Simulation summary

## BaPtSn (P-6m2)
LAK results
atomic volume: 31.6 Å^3/atom

## KBiSe2 (R3m), at 3 GPa
TASK results
computed energy band gap: 2.17 eV
experiment: KBiSe2 (R-3m) at ambient pressure: band gap 1.09 eV (powder, diffuse reflectance)

## MgSnBr6 (R-3), ε_biax = +3% in the (0001) plane, all other strains zero
r²SCAN results
ε(0): 12.8

## Ga3AlSbAs3 (Pmm2)
HSE06 results
formation enthalpy: -0.41 eV per atom

## Cd4GeS5 (I4/mmm), in the Cd4SnS5 lattice
MS1 results
density of states within about 0.2 eV of the Fermi energy: 0.035 states/eV per atom

## B4As3P (Cm)
optB86b-vdW results
mixing energy relative to BAs and BP in the P63mc structure: 13.55 meV atom⁻¹

## TiPdB (P-3m1)
r²SCAN results
formation enthalpy: -0.77 eV per atom

## Au3Cu2In (P-6m2), in the Au3Ag2In lattice
PET-OMat-S (machine-learned potential) results
remark: without LO-TO splitting
ω_max(Γ): 146 cm^-1

## brookite TiO2 (Pbca), -0.8% [001] uniaxial strain
GGA-PBEsol results
ε(0): 63.8
experiment: unstrained TiO2 (brookite, Pbca): static permittivity 78 (mean over directions)

## BaPt2As2 (I4/mmm)
r²SCAN results
density of states within about 0.2 eV of the Fermi energy: 0.428 states/eV per atom
polarization-averaged intraband plasma energy: 5.072 eV
Drude plasma frequency for light polarized in the basal plane: 5.616 eV
ρ_0λ averaged over transport directions: 14.26 10⁻¹⁶ Ω m²
in-plane ρλ product: 12.14 10⁻¹⁶ Ω m²
bulk resistivity × MFP, c direction: 21.93 10⁻¹⁶ Ω m²

## AsCrF6 (R-3)
r²SCAN results
formation enthalpy: -2.53 eV per atom

## Ca2GdO3 (P-3m1)
HSE06 results
remark: not the ground state
formation enthalpy: -2.88 eV per atom

## MoO2Cl2 (Pmc2_1)
HSE06 results
computed energy band gap: 3.24 eV

## CdZnS2 (R3m), +4.5% shear, axes [0001] and [11-20]
HISS results
computed lowest direct bandgap: 2.891 eV
strain energy per atom: 3.043 meV atom⁻¹
shear stress σ_s: 0.975 GPa

## Sc3Rh2Ag (P4/mmm)
rev-vdW-DF2 results
remark: doubtful
density of states within about 0.2 eV of the Fermi energy: 0.556 states/eV per atom

## rhombohedral LaAlO3 (R-3c), +1.2% [1-100] uniaxial strain
r²SCAN results
minimum optical phonon frequency ω_min at the Γ point (imaginary modes negative): 38.70 cm^-1
average lattice thermal conductivity at room temperature: 10.06 W/mK
lattice thermal conductivity perpendicular to the c axis at room temperature: 9.624 W/mK
c-axis lattice thermal conductivity at room temperature: 10.93 W/mK
average κ_L at room temperature (isotopically pure): 10.07 W/mK
experiment: unstrained LaAlO3 (R-3c): thermal conductivity 11.5 W/(m K) (295 K, dc heated bar)